Within HSE06, K2NiF4-type Sr<sub>2</sub>VO<sub>4</sub> is found to have a magnetic moment of 0.14 μ_B/atom.
Ag<sub>2</sub>CuMnO<sub>4</sub> (space group C2) was studied in PBE, where its volume per atom equals 12.8 Å^3/atom.
ZrNiP (space group P6<sub>3</sub>/mmc) was studied in r²SCAN, where its magnetic moment equals 0.00 μ_B/atom.
TiNbRu2 (space group R-3m) was studied in PBE, where its ΔE<sub>f</sub> equals -0.46 eV per atom.
Within r2SCAN+rVV10, tolbachite (CuCl<sub>2</sub>) is found to have a spin-spiral energy gain over the lowest collinear state of 0.8 meV per magnetic atom, a magnitude of the spin-spiral wave vector q of 249 ° per nm, a spin-spiral period of 14 Å and an angular deviation δθ from collinearity for the nearest twisted spin pair in the magnetic spiral of 82 deg.
SrCeN<sub>2</sub> (space group I4<sub>1</sub>/amd) was studied in r²SCAN, where its volume per atom equals 17.3 Å^3/atom. When SrCeN2 (R-3m) is measured, the volume is 17.00 Å³/atom (diffraction).
Within r2SCAN+U, BaCoSi<sub>2</sub>O<sub>6</sub> (space group P-42<sub>1</sub>m) is found to have a ρ<sub>calc</sub> of 4.06 g/cm^3.
KAgO (space group Cmcm) was studied in r²SCAN, where its magnetic moment equals 0.00 μ_B/atom.